DFT results

Formula, Space group, System, Functional, Remark, Calculated smallest direct gap [eV], experimental value
ordered SnSe1.25S0.75, "Cm, monoclinic", "(010) biaxial strain, ε∥ = +2%, ε⊥ = 0", HSE06@PBE, -, 1.062, -
ordered Sn0.5Ge0.5O2, "Cmmm, orthorhombic", -, HSE06@PBE, -, 2.764, -
Tl6NbAsSe8, "P-43m, cubic", -3% equibiaxial strain in (001), GLLB-SC, -, 1.496, -
NaLaHf2O6, Fm-3m, at 12 GPa, DFT-PBE, -, 2.894, -
SnO2, P6222, -, hybrid DFT (HSE06), -, 3.770, "SnO2 (rutile, P42/mnm): band gap 3.7 eV"
ordered In0.5Ga0.5AlO3, "R3, rhombohedral", -1.2% equibiaxial strain in (10-10), HSE06@PBE, -, 5.224, -
Ba2ZrSnO6, Fm-3m, -, PBE0@PBE, -, 6.870, "BaZr0.5Sn0.5O3 (alloy, Pm-3m): band gap 4.2 eV (UV-vis diffuse reflectance at room temperature)"
Hf3GeO8, "Pmm2, orthorhombic", at 12 GPa, HSE06@PBE, -, 4.017, -
Ag3SI, R3, -, HSE06@PBE, -, 1.719, "Ag3SI (α, Im-3m): optical gap 1.47 eV (298 K, quenched, photoacoustic spectroscopy)"
rutile MgF2, -, at 7.5 GPa, PW91, -, 7.671, MgF2 (P42/mnm) at ambient pressure: band gap 12.0 eV
InGaAs2, P3m1, -, hybrid DFT (HSE06), -, 0.434, "Ga0.5In0.5As (alloy, F-43m): band gap 0.81 eV"
CaTiO3, "Pnma, orthorhombic", lattice parameters set to CaMnO3 values, DFT-PBE, -, 2.500, "unstrained CaTiO3 (orthorhombic perovskite, Pnma): smallest direct gap 3.5 eV (Gamma-Gamma, approximate)"
hexagonal BaTiO3, -, -, hybrid DFT (HSE06), -, 3.264, "BaTiO3 (tetragonal, P4mm): smallest direct gap 3.13 eV (single crystal, 298 K, from k^2 extrapolation, optical absorption edge)"
In2PAs, R3m, -, hybrid DFT (HSE06), -, 0.547, -
GeS, -, two-dimensional (2D) nanosheet, DFT-PBE, doubtful: it relaxed to a cell whose proportions differ from the given one's by over 8%, 1.912, -
Sc3YAlN5, R3m, -, HSE03, -, 1.975, -
ordered Mg0.25Cd0.25Zn0.5Te, "Pm, monoclinic", -, HSE06@PBE, -, 1.919, -
ilmenite-type ZnSiO3, R-3, -, DFT (r2SCAN), -, 4.941, -
Mg4HfZrO8, C2/m, on the lattice of Mg4HfTiO8, DFT-PBEsol, -, 3.923, -
SnPb2Se2Te, "P3m1, trigonal", -, hybrid DFT (HSE06), -, 0.441, -
LiBiO3, "R-3c, rhombohedral", -, optB86b-vdW, -, 0.882, LiBiO3 (Pccn): optical gap 1.8 eV (diffuse reflectance)
ScGaN2, R-3m, -, GW (G₀W₀@PBE), -, 3.680, -
In2ScAlO6, "P-6m2, hexagonal", -, hybrid DFT (HSE06), -, 4.146, -
ordered Cd0.5Zn0.5O, "R3m, rhombohedral", -, HSE06+D3(BJ), -, 1.378, -